Calculated properties

Within DFT (PBE), Ba₂ZrTiO₆ (P4/mmm) (under biaxial strain of -3% in the (110) plane) (remark: doubtful) is found to have a hole effective mass mh* harmonically averaged over directions of 1.287 m0.
TaNb₂VO₁₀ (Pm) was studied in rSCAN, where its hole effective mass mh* harmonically averaged over directions equals 2.150 m0.
CdHgZn₂S₄ (P3m1) was studied in DFT (PBE), where its hole effective mass mh* harmonically averaged over directions equals 0.332 m0.
ZnCdGeSiO6 (R3) (+3% uniaxial strain along [0001], other dimensions held) was studied in DFT (PBEsol) (remark: doubtful), where its hole effective mass mh* harmonically averaged over directions equals 2.247 m0.
Within GFN1-xTB (tight binding), 8H-SiC ((101̄0) biaxial strain, ε∥ = +3%, ε⊥ = 0) is found to have a hole effective mass mh* harmonically averaged over directions of 0.912 m0, an energy difference ΔE with respect to the unstrained lattice of 30.20 meV/atom and a mean in-plane stress (negative in compression) of 13.43 GPa. Measurements on unstrained SiC (4H, P63mc) find a hole mass of 1 m_e (300 K).
Within GFN1-xTB (tight binding), Ge₅Si₇ (Cm) (under biaxial strain of -0.5% in the (001) plane) (remark: doubtful: the gap is so narrow that the bands may be inverted) is found to have a hole effective mass mh* harmonically averaged over directions of 0.215 m0.
Within DFT (PBE), ordered Cd₀.₅Zn₀.₅S (P4̄m2) (at the lattice parameters of CdZnSe₂) is found to have a hole effective mass mh* harmonically averaged over directions of 0.271 m0.
Within PBE+D3(BJ), ordered AlP₀.₅As₀.₅ (R3m) is found to have a hole effective mass mh* harmonically averaged over directions of 0.283 m0, a modulus of rigidity (Hill average) of 43.27 GPa, a Hill Young's modulus EH of 109.6 GPa, a second-order elastic constant C11 of 144.8 GPa and a second-order elastic constant C12 of 49.73 GPa.
Within DFT (PBE), ScTaO₄ (I4₁/a) is found to have a hole effective mass mh* harmonically averaged over directions of 1.770 m0.
Within DFT (PBE), GaAl₂N₃ (Cm) (under biaxial strain of -1% in the (001) plane) is found to have a hole effective mass mh* harmonically averaged over directions of 0.646 m0, an energy difference ΔE with respect to the unstrained lattice of 2.670 meV/atom and a mean in-plane stress (negative in compression) of -3.818 GPa.
Within DFT (PBEsol), Sr₂HfSnO₆ (I4/m) (remark: doubtful) is found to have a hole effective mass mh* harmonically averaged over directions of 2.072 m0.
Within DFT-LDA, CdI2-type MgI₂ (P3̄m1) is found to have a hole effective mass mh* harmonically averaged over directions of 0.646 m0.
ScGe2SbTe5 (P3m1) (+4.5% shear strain between [1-100] and [0001]) was studied in DFT-LDA, where its hole effective mass mh* harmonically averaged over directions equals 0.218 m0.
PbGe₄Se₃Te₂ (R3m) was studied in DFT (PBEsol), where its hole effective mass mh* harmonically averaged over directions equals 0.128 m0.
Within DFT-LDA, AlN (P6₃/mmc) is found to have a hole effective mass mh* harmonically averaged over directions of 1.863 m0.
Within DFT (PBEsol), Mg₅CdO₆ (C2/m) (under biaxial strain of -0.75% in the (001) plane) (remark: doubtful) is found to have a hole effective mass mh* harmonically averaged over directions of 3.115 m0.
Within DFT (PBEsol), MgZn3S3Se (R3m) (+1.5% uniaxial strain along [1-100], other dimensions held) is found to have a hole effective mass mh* harmonically averaged over directions of 0.380 m0, an energy difference ΔE with respect to the unstrained lattice of 1.454 meV/atom and a stress along the uniaxial loading direction (positive for tension) of 1.679 GPa.
Within DFT (PBEsol), Sr3Ti2SnO9 (P4/mmm) is found to have a hole effective mass mh* harmonically averaged over directions of 1.119 m0.
ordered Ga₀.₅Al₀.₅P (P3m1) (uniaxial strain ε = +1% along [0001]) was studied in r2SCAN meta-GGA, where its hole effective mass mh* harmonically averaged over directions equals 0.336 m0, its energy difference ΔE with respect to the unstrained lattice equals 1.139 meV/atom and its stress along the uniaxial loading direction (positive for tension) equals 1.778 GPa.
Within GFN1-xTB (tight binding), Si₂CN₄ (Aea2) (remark: doubtful) is found to have a hole effective mass mh* harmonically averaged over directions of 2.671 m0.
ordered MoSe₁.₅Te₀.₅ (P3m1) was studied in r2SCAN meta-GGA, where its hole effective mass mh* harmonically averaged over directions equals 1.072 m0.
Within r²SCAN+rVV10, CaH₂O₂ (P3̄m1) is found to have a hole effective mass mh* harmonically averaged over directions of 1.274 m0, a modulus of rigidity (Hill average) of 25.58 GPa, a Hill Young's modulus EH of 64.58 GPa, a second-order elastic constant C11 of 114.0 GPa and a second-order elastic constant C12 of 37.57 GPa. Experimentally, CaH2O2 (P-3m1) has a shear modulus of 21.2 GPa (single crystal, Brillouin scattering), a Young's modulus of 52.2 GPa (single crystal, Brillouin scattering), a C11 of 102 GPa (portlandite, single crystal, Brillouin spectroscopy) and a C12 of 36.18 GPa (portlandite).
Within DFT (PBEsol), Al₅YN₆ (P4/mmm) is found to have a hole effective mass mh* harmonically averaged over directions of 0.218 m0.
diamond (C) (under biaxial strain of -1% in the (001) plane) was studied in PBE+D4, where its hole effective mass mh* harmonically averaged over directions equals 0.330 m0, its energy difference ΔE with respect to the unstrained lattice equals 4.201 meV/atom and its mean in-plane stress (negative in compression) equals -12.12 GPa. Experiment gives unstrained C (diamond, Fd-3m) a hole mass of 0.75 m_e (Hall effective mass).
Within DFT (PBEsol), ordered Mg₀.₇₅Zn₀.₂₅O (Pm3̄m) (remark: doubtful) is found to have a hole effective mass mh* harmonically averaged over directions of 0.941 m0.
Within DFT (PBEsol), SnGeSi2O8 (Immm) (-1% uniaxial strain along [100]) is found to have a hole effective mass mh* harmonically averaged over directions of 1.316 m0, an energy difference ΔE with respect to the unstrained lattice of 1.358 meV/atom and a stress along the uniaxial loading direction (positive for tension) of -4.487 GPa.
Rb4TiPtBr12 (P-3m1) (+0.8% biaxial strain in the (0001) plane) was studied in DFT (PBEsol) (remark: doubtful), where its hole effective mass mh* harmonically averaged over directions equals 1.310 m0.
Within PBE+D3(BJ), Cs₂HgS₂ (Pbam) is found to have a hole effective mass mh* harmonically averaged over directions of 3.002 m0.
Within r²SCAN+D4, CsKS (F4̄3m) (remark: doubtful) is found to have a hole effective mass mh* harmonically averaged over directions of 2.422 m0.
Within DFT-LDA, 1T-HfS₂ (P3̄m1) (uniaxial strain ε = +2% along [11̄00]) is found to have a hole effective mass mh* harmonically averaged over directions of 0.634 m0.
Within DFT-LDA, ordered W₀.₅Mo₀.₅Se₂ (P6̄m2) (under biaxial strain of -1% in the (0001) plane) is found to have a hole effective mass mh* harmonically averaged over directions of 0.971 m0, an energy difference ΔE with respect to the unstrained lattice of 3.238 meV/atom and a mean in-plane stress (negative in compression) of -2.556 GPa.
MgSnO2 (Imma) was studied in r²SCAN+D3(BJ), where its hole effective mass mh* harmonically averaged over directions equals 0.496 m0.